Calculations on CaIn$_{2}$PbBr$_{6}$ (calcium indium lead bromide) [R3, no. 146] with DD-r²SCANH yield a theoretical band gap of 4.71 eV.
Calculations on intermetallic CaYPd$_{4}$Ga$_{2}$ [P$\bar{6}$m2, no. 187] with GGA-PBEsol yield a volume of 18.5 Å³ per atom.
Calculations on bcc sulfur hexafluoride [Im$\bar{3}$m, no. 229] (at 8 GPa) with PBEsol+D3(BJ) yield a lowest optical phonon at the zone centre (negative if imaginary) of -93.50 cm⁻¹.
With r2SCAN meta-GGA, we obtain for titanium dioxide(B) [C2/m, no. 12] (+1% uniaxial strain along [010]) (remark: without LO-TO splitting) a top optical phonon of 848 cm⁻¹. In the lab, TiO2 (C2/m) shows a highest zone-centre phonon of 857 cm⁻¹ (nanostructure, Raman spectroscopy).
With rev-vdW-DF2, we obtain for Sn$_{5}$PbC$_{4}$Ge$_{2}$ [P1, no. 1] (remark: doubtful: it includes the strain energy of another functional's geometry) an energy of mixing from Pb3C2Ge and Sn3C2Ge in the Imm2 structure of 4.079 meV/atom.
Calculations on Ta$_{4}$N$_{3}$ (tantalum nitride) [I4/mmm, no. 139] with GGA-PBEsol yield a lowest optical phonon at the zone centre (negative if imaginary) of 78.01 cm⁻¹.
Calculations on intermetallic ScZnAg$_{2}$ [P4mm, no. 99] (on the lattice of ScAuAg2) with HSE06 hybrid DFT yield a theoretical band gap of 0.00 eV.
Calculations on NbAs$_{2}$ (niobium diarsenide) [C2/m, no. 12] with optB86b-vdW yield a volume of 18.2 Å³ per atom. Experimentally, it has a volume of 18.01 Å³/atom (295 K, diffraction).
With PET-MAD-S 1.6+D3(BJ) (machine-learned potential), we obtain for HfSn$_{2}$S$_{5}$Se [Cm, no. 8] (-1.5% uniaxial strain along [001]) a volume of 23.2 Å³ per atom.
With BEEF-vdW, we obtain for Cd$_{4}$BeSe$_{2}$Te$_{3}$ [Imm2, no. 44] a theoretical band gap of 0.59 eV.
With GGA-PBEsol, we obtain for intermetallic Ru$_{2}$PtNi [Cmmm, no. 65] (+2.4% biaxial strain in the (100) plane, other dimensions held) an electron-phonon coupling constant λ of 0.740 and an electrons' mean free path at 300 K of 2.687 nm.
Calculations on LuGaNb$_{2}$O$_{8}$ (lutetium gallium niobium oxide) [Cm, no. 8] with GGA-PBEsol yield a volume of 13.6 Å³ per atom.
With r2SCAN meta-GGA, we obtain for AgCu$_{2}$SbTe$_{4}$ [I$\bar{4}$2m, no. 121] an energy of formation of -0.08 eV per atom.
Calculations on Mg$_{4}$AsPN$_{6}$ [Cm, no. 8] with r2SCAN meta-GGA yield a lowest optical phonon at the zone centre (negative if imaginary) of 217.2 cm⁻¹, a mean electronic relative permittivity of 4.178 and a long-wavelength refractive index (mean over directions) of 2.044.
Calculations on BaRh2Ga [R-3m] with HSE06 hybrid DFT yield a volume of 23.8 Å³ per atom.
Calculations on CuAgHgSiTe4 [I-4] with B1WC (remark: doubtful: it includes the strain energy of another functional's geometry) yield an energy of mixing from Cu2HgSiTe4 and Ag2HgSiTe4 in the I-42m structure of 0.769 meV/atom.
Calculations on Ti$_{8}$Al$_{2}$BiSb (titanium aluminum bismuth antimonide) [P$\bar{1}$, no. 2] with PET-OMAD-S (machine-learned potential) yield a volume of 17.3 Å³ per atom.
Calculations on SrO2 [Pa-3] with r²SCAN+D3(BJ) (remark: without LO-TO splitting) yield a top optical phonon of 886 cm⁻¹. Experiment gives SrO2 (I4/mmm) a highest zone-centre phonon of 865 cm⁻¹ (powder, Raman).
Calculations on ordered Mg$_{0.2}$Cd$_{0.4}$Zn$_{0.4}$O [R3m, no. 160] (+1% biaxial strain in the (10-10) plane) with r2SCAN meta-GGA yield a theoretical band gap of 0.66 eV.
With r2SCAN meta-GGA, we obtain for Na$_{2}$PdSe$_{2}$ (sodium palladium selenide) [Cmc2$_{1}$, no. 36] a volume of 22.5 Å³ per atom.
Calculations on Cs2TeCl4Br2 [I4/mmm] with RS-DDH yield a theoretical band gap of 3.89 eV.
Calculations on ordered In$_{0.75}$Al$_{0.25}$As$_{0.75}$Sb$_{0.25}$ [Pmm2, no. 25] with N12-SX yield a theoretical smallest direct gap of 0.623 eV.
Calculations on LiScCl$_{4}$ (lithium scandium chloride) [P2/m, no. 10] with r2SCAN meta-GGA (remark: doubtful) yield a mean electron mass of 1.58 electron masses.
Calculations on Sb$_{2}$S$_{2}$Se [R$\bar{3}$m, no. 166] with rev-vdW-DF2 yield an energy of formation of -0.27 eV per atom.